Calculated properties

BCs3S3 (space group P63/m) was studied in DFT-r2SCAN, where its average high-frequency dielectric constant equals 2.296, its polarization-averaged long-wavelength refractive index equals 1.515 and its signed birefringence (n_ε − n_ω) equals -0.009.

Within TASK, BeS2Zn (space group P-4m2) (biaxially strained by +1.5% in the (001) plane) is found to have a calculated bandgap energy of 4.47 eV.

Within HSE06+BSE, AgB2CuS2Se2 (space group C2) ((010)-plane biaxial strain: +1.6%, cell clamped out of plane) is found to have an index of refraction at 589 nm (excitons included) of 3.077.

AuO2Pd (space group R-3m) was studied in DFT-HSE06, where its N(E) within ~0.2 eV of E_F equals 0.441 states/eV per atom and its average band velocity magnitude at E_F equals 5.104 10⁵ m/s.

MgMo2O4 (space group Fd-3m) was studied in HISS, where its average volume per atom equals 11.0 Å^3/atom.

S2Se2TeZn5 (space group I-4m2) was studied in DFT-r2SCAN (remark: doubtful), where its orientationally averaged effective hole mass (harmonic average) equals 0.352 m_0.

4H-CSi (+4.5% shear deformation between [0001] and [1-100]) was studied in DFT-HSE06 (remark: without LO-TO splitting), where its highest phonon wavenumber at q = 0 (without LO–TO splitting) equals 942 cm-1. Experimentally, unstrained CSi (3-layer polytype, F-43m) has a highest zone-centre phonon of 795 cm⁻¹ (Raman).

Within DFT-HSE06, Cd2Hg2S5Zn (space group R3m) (biaxially strained by +1.5% in the (0001) plane) is found to have an a of 4.164 Å, a unit-cell parameter c of 49.92 Å, a theoretical density of 5.659 g/cm^3, a mean nearest-neighbour distance of 2.504 Å, a shortest S nearest-neighbour distance of 2.344 Å and a maximum first-shell S–neighbour separation r_max of 2.560 Å.